Computed values

monoclinic gadolinium bismuth oxide (Gd$_3$BiO$_3$) (space group #12) by Boltzmann equation in r2SCAN -> r2SCAN coherence fraction κ$_C$/(κ$_P$ + κ$_C$) at 300 K 8.00 %, mean fractional phonon linewidth ⟨Γ/ω⟩ at T = 300 K from r²SCAN 3.2 %
trigonal LiZr$_3$Co$_3$SnBi$_2$ (space group #156), temperature: 900, bands: hse06, carriers: holes, doping: 19 by AMSET without the carriers' screening of phonons (r2SCAN's bands fitted to HSE06's, with spin-orbit coupling) -> AMSET hole drift mobility at T = 900 K 8 cm² V⁻¹ s⁻¹, AMSET hole mobility along the second-best axis at 900 K 11 cm² V⁻¹ s⁻¹, fraction of hole scattering due to polar phonons in the pure crystal at 900 K 92 %, polar optical phonon scattering rate of holes in the pure crystal at 900 K 129.2 per ps, AMSET carrier mobility at a p-type doping level of 10¹⁹ cm⁻³ and T = 900 K 7 cm² V⁻¹ s⁻¹, AMSET electrical conductivity at 900 K for a hole concentration of 10¹⁹ cm⁻³ 12 S/cm
monoclinic sodium molybdenum fluoride (NaMoF$_4$) (space group #14) by DFT (r2SCAN) -> magnetization M 0.00 μ_B/atom
rhombohedral W-Mo compound WMo$_6$ (space group #166) by r2SCAN+D4 -> volume 15.6 Å³/atom
orthorhombic antimony sesquioxide (Sb$_2$O$_3$) (space group #45), spin-restricted by DFT (r2SCAN) -> enthalpy of formation -1.38 eV/atom; vs experiment: Sb4O6 (solid I): formation enthalpy = -1417.1 kJ/mol (298 K)
CuTaWSe4 (space group Pmn21), temperature: 300 by Boltzmann equation in r2SCAN -> average lattice thermal conductivity at 300 K from the Boltzmann transport equation with r2SCAN 9.74 W/m-K, lowest principal lattice thermal conductivity at 300 K from the phonon Boltzmann equation with r2SCAN force constants 3.72 W/m-K, ratio of largest to smallest principal lattice thermal conductivity at 300 K from the phonon Boltzmann equation at the r²SCAN level 3.51, mean fractional phonon linewidth at T = 300 K from r²SCAN Boltzmann transport calculations 1.17 %, off-diagonal fraction κ$_{OD}$/κ$_L$ at 300 K (BTE, r2SCAN) 0.79 %
triclinic gallium hafnium tin oxide (Ga$_2$HfSnO$_7$) (space group #2) by MPB, on r2SCAN with the gap of HSE06 -> lower wavelength bound of a waveguide's anomalous-dispersion regime 576 nm
tetragonal beryllium orthosilicate (Be$_2$SiO$_4$) (space group #82) by hybrid DFT (HSE06) -> calculated direct gap E$_g$^dir 8.30 eV; vs experiment: Be2SiO4 (R-3): band gap = 8.5 eV (single crystal, 300 K, estimate from VUV reflection and luminescence excitation spectra)
trigonal InGeSe$_3$ (space group #162) by rev-vdW-DF2 -> volume 25.9 Å³/atom
monoclinic KTl$_2$Pt$_2$Ir$_3$Te$_{10}$ (space group #12) by DFT (r2SCAN) -> enthalpy of formation -0.41 eV/atom
CuAu-I-type Ga$_2$SbAs by r2SCAN with independent particles and HSE06's gap -> polarization anisotropy of the absorption onset 0.13 eV, ε$_∞$ (IPA) 12.29, photovoltaic efficiency limit for an absorber thickness of 500 nm 22.8 %, abs. coeff. (589 nm) 8.35 per μm
rhombohedral Zr$_2$BeBN (space group #166) by DFT (r2SCAN) -> volume 11.7 Å³/atom
trigonal Cs-Ag compound Cs$_2$Ag$_3$ (space group #164), spin-orbit: if heavy by r2SCAN with the coupling to phonons -> r2SCAN electronic specific heat coefficient γ, including any spin-orbit correction 9.35 mJ/(mol K²)
trigonal NdTiSbO$_6$ (space group #149) by r2SCANh (remark: 4f levels left out) -> calculated band gap E$_g$ 4.43 eV
(101)-oriented orthorhombic PbBi$_2$Te$_2$Se$_2$ surface (space group #62) by r2SCAN+rVV10 (remark: perhaps lowered by a distortion) -> surface energy σ 0.38 J/m²
tetragonal magnesium chromium sulfide (Mg$_7$CrS$_8$) (space group #139) by DFT (r2SCAN) (remark: the magnetic order is undecided) -> maximum atomic magnetic moment μ$_{max}$ 3.47 μB, magnetization 0.17 T, energy change from FM to the most stable non-FM ordering 10 meV per magnetic atom